DFT results

MgCd₂Hg₂S₅(100) [#44] (6.2 Å thick film) was studied in PBEsol, where its surface energy γ equals 0.42 J m-2.
Co₄GaSe₈(001) [#216] (10.0 Å thick film) was studied in r2SCAN, where its surface energy γ equals 0.32 J m-2.
Within HISS, Sc₂PSb [#123] is found to have a calculated VBM–CBM gap of 0.00 eV.
Ta3W [P4/mmm] was studied in optB88-vdW, where its electronic density of states near the Fermi level (within about 0.4 eV) equals 1.095 states/eV per atom.
YAM (yttrium aluminum monoclinic) was studied in PBEsol, where its lattice parameter along the a axis equals 7.330 Å, its b-axis length equals 10.43 Å, its cell length c equals 11.10 Å, its D_calc equals 4.566 g cm⁻³, its average nearest-neighbour interatomic distance equals 1.944 Å and its lattice parameter β (conventional cell) equals 108.4 degrees. In the lab, it shows a = 7.386, b = 10.469, c = 11.103 Å (powder X-ray diffraction, on the paper's own axes) and a density of 4.497 g/cm³ (ceramic, 99.5% dense, spark plasma sintered at 1800 C, Archimedes).
Within HSE03, Pd₃AsSe(001) [#12] (6.4 Å thick film) (remark: doubtful: it includes the strain energy of another functional's geometry) is found to have a surface energy γ of 0.26 J m-2.
The (001) surface of Na4SnSe4 [P-421c] (3.6 Å film) was studied in TM (remark: doubtful: it includes the strain energy of another functional's geometry), where its surface energy γ equals 0.36 J m-2.
Within HSEsol, AlB2-type magnesium diboride(10-11) [#191] (12.7 Å thick film) (remark: doubtful: it includes the strain energy of another functional's geometry) is found to have a surface energy γ of 2.00 J m-2.
Sn2Ge3C [P3m1] was studied in optB88-vdW, where its calculated VBM–CBM gap equals 0.00 eV.
Within HSE06, MgCd₂Hg₂Te₅ [#44] is found to have a calculated minimum direct band gap of 1.058 eV.
Within LDA, CsHg₂GaSe₄(100) [#23] (13.3 Å thick film) is found to have an E_vac − E_CBM of 3.44 eV.
manganese distannide [#140] was studied in BEEF-vdW, where its electronic density of states near the Fermi level (within about 0.4 eV) equals 0.683 states/eV per atom, its spin polarisation near the Fermi level equals -23.20 % and its largest local spin magnetic moment μ_spin equals 2.799 μB. In experiments on MnSn2 (I4/mcm), the ordered moment is 2.3 μB (tetragonal, for Mn, neutron diffraction).
Within r2SCAN, a Ti_Hf center in HfTaC₂ [#166] (1/7 substitution) is found to have a substitution energy E_sub of 0.38 eV.
Ta₃Al [#63] was studied in SevenNet-l3i5 (machine-learned potential), where its mean atomic volume equals 17.6 Å³/atom.
Np₂Se₅ [#137] was studied in HSE06, where its largest local spin magnetic moment μ_spin equals 3.573 μB.
Within HISS+SOC, BaPdO₃(110) [#12] (9.7 Å thick film) is found to have an E_vac − E_CBM of 1.61 eV.
A Sb_Se center (site 2 of 3) in ZnIn₂SSe₃ [#1] (1/15 substitution) was studied in HSE06 (remark: doubtful: it includes the strain energy of another functional's geometry), where its substitution energy E_sub equals 2.00 eV.
Within r²SCAN0, a Ga_Mo center in tetragonal barium molybdate (12.5% Ga substitution) is found to have a calculated maximum gap around the Fermi energy of 2.496 eV, a calculated occupied-unoccupied gap of 1.591 eV, a net spin magnetic moment per cell of 3 μB and a largest local spin magnetic moment μ_spin of 0.672 μB. In experiments on undoped BaMoO4 (I41/a), the band gap is 4.43 eV (Urbach fit of absorption edge).
A Sb_Si center in β-K2SO4-type barium orthosilicate (1/4 substitution) was studied in AM05 (remark: doubtful: it includes the strain energy of another functional's geometry), where its substitution energy E_sub equals 7.16 eV.
Within r2SCAN, Sr₂CdTeO₆ [#12] is found to have a mean atomic volume of 13.8 Å³/atom.
Within r2SCAN, a Pt_Pd center in MnPdO₄ [#14] (1/6 substitution) is found to have a lattice parameter along the a axis of 5.434 Å, a b-axis length of 4.369 Å, a cell length c of 5.416 Å, a doped-site bond distance d_avg, averaged over the 6 nearest neighbours of 1.980 Å and a ΔV_atom/V_atom of 0.295 %.
A V_Si[0] center (site 3 of 3) in Y₂Co₄Si₃P [#99] (pure-element reservoirs, 40-atom supercell) was studied in PBEsol, where its E_form equals 3.71 eV.
A N_O center in antiperovskite rubidium auride oxide (1/7 substitution) was studied in optB88-vdW (remark: doubtful: it includes the strain energy of another functional's geometry), where its substitution energy E_sub equals 4.80 eV.
The (110) surface of K2NaIrH6 [Fm-3m] (5.7 Å film) was studied in LDA, where its E_vac − E_CBM equals 2.06 eV.